{"compound": "tellurium-I", "system": "-1% uniaxial deformation along [1-100]", "method": "optB86b-vdW", "calculated VBM–CBM gap [eV]": 0.00, "measured": "unstrained Te (P3121): band gap 0.33 eV"}